Simulation summary

Cu-Ru-Ni compound CuRu4Ni3 (P2/m)
functional: LDA
remark: doubtful: the average over energy may be far from the value at the Fermi level itself, and can even change the other way
DOS near EF (about ±0.2 eV): 1.254 states/eV per atom

niobium vanadium carbide (NbV5C4) (P4/m)
functional: v2-sregTM
computed Eg: 0.0 eV

Fe-Pd-Pt-Ni compound FePd2PtNi4 (Pm)
functional: EAM (force field)
V/N: 12 Å3/atom

Sc6MnZnN2 (R32)
functional: MS-PBEl
magnetic moment per atom: 0.4 Bohr magnetons per atom

sodium zinc phosphide (Na4ZnP2) (R-3m)
functional: HSE12
computed Eg: 1.8 eV

PbN3Br (P21/m)
functional: evGW0@PBEsol
computed Eg: 4.1 eV

magnesium gallium tin nitride (MgGa2SnN4) (Fmm2)
functional: HSE06
a-axis length: 4.638 Å
c: 9.313 Å
ρ: 5.611 g/cm3
⟨dNN⟩: 1.990 Å

GeSe2 (I-42d), pressurized to 2 GPa
functional: mBJ
harmonic mean of the directional hole effective masses: 0.545 m₀

K2NiF4-type Ca2GeO4, +1.5% isotropic strain within the (001) plane
functional: HSE06
V/N: 12 Å3/atom
lab value: unstrained Ca2GeO4 (Pnma): volume 14.46 Å³/atom (295 K, diffraction)

Ca2GeF8 (C2/m)
functional: PET-MAD-S 1.6 (machine-learned potential)
remark: without LO-TO splitting
highest optical phonon frequency at Γ: 681 cm^-1

IrLaSiP (P4/nmm)
functional: LDA
DOS near EF (about ±0.2 eV): 0.357 states/eV per atom

Nb4Se3S5 (P3m1)
functional: GFN1-xTB (tight binding)
remark: doubtful: it relaxed to a cell whose proportions differ from the given one's by over 8%
DOS near EF (about ±0.4 eV): 1.005 states/eV per atom

Pt-Zn compound PtZn8 (I4/mmm), +2% isotropic strain within the (001) plane
functional: r²SCAN
V/N: 14 Å3/atom

N (P-1), uniaxial strain ε = -1.5% along [010]
functional: r2SCAN+D3(BJ)
electron effective mass m*: 1.31 m₀

PoAsBr (P3m1)
functional: rev-vdW-DF2
bulk modulus B: 37 GPa

AlIn5P4As2 (P3m1), +2% isotropic strain within the (11-20) plane
functional: HSE06
perpendicular strain ε⊥ along the (11-20) normal: -1.234 %